First-principles data

r²SCAN+rVV10 predicts that Li2WO6Te (#143) has an E_f of -2.00 eV per atom.

PBEsol gives KGeF3 (#161) an E_f of -2.44 eV per atom.

r²SCAN+D4 gives LiI3 (P42/m) an E_f of -0.65 eV per atom.

r2SCAN gives MgLaSbAs (#129) an E_f of -1.00 eV per atom.

r2SCAN gives CuZr4Si (#97) an E_f of -0.44 eV per atom.

r²SCAN+rVV10 predicts that BiPbAu (#107) has an E_f of 0.03 eV per atom.

r2SCAN predicts that Ag3PO4 (P-43n) has an E_f of -1.22 eV per atom. Measurements on it find a formation enthalpy of -988.31 kJ/mol.

r2SCAN gives Sc7Na3S12 (#10) an E_f of -2.08 eV per atom.

r²SCAN+rVV10 gives Au2BrCl (P42cm) an E_f of -0.20 eV per atom.

HSE06 gives PaBiBa2O6 (#14) an E_f of -2.81 eV per atom.

r2SCAN predicts that Cd3Cu2Ca (#191) has an E_f of -0.12 eV per atom.

r2SCAN gives Tl2Li2SiO4 (#121) an E_f of -1.94 eV per atom.

r2SCAN predicts that BNTe (P321) has an E_f of -0.88 eV per atom.

r²SCAN+rVV10 gives PdIn (Pm-3m) an E_f of -0.58 eV per atom. Experimentally, it has a formation enthalpy of -122.8 kJ/mol, or -0.6364 eV/atom (powder, 320 K, liquid-tin solution calorimetry).

r²SCAN+rVV10 predicts that BiCaS2Cl (#12) has an E_f of -1.55 eV per atom.

PBEsol gives ilmenite-type MgNaCl3 an E_f of -1.90 eV per atom.

r2SCAN gives NaLiAs2 (P21/c) an E_f of -0.53 eV per atom.

r²SCAN+D4 predicts that HgICl (#63) has an E_f of -0.58 eV per atom.

r2SCAN gives Al9Os3Pa2 (#63) an E_f of -0.58 eV per atom.

r2SCAN gives Pr4O5Se (#8) an E_f of -3.30 eV per atom.

r²SCAN+rVV10 gives SnCd2Lu (#123) an E_f of -0.40 eV per atom.

r²SCAN+rVV10 predicts that HgTl3Br5 (#140) has an E_f of -0.81 eV per atom.

r2SCAN gives Pb2CaRaF8 (#119) an E_f of -3.32 eV per atom.

r²SCAN+rVV10 predicts that Pb2Fe(CN)6 (P-3) has an E_f of 0.17 eV per atom.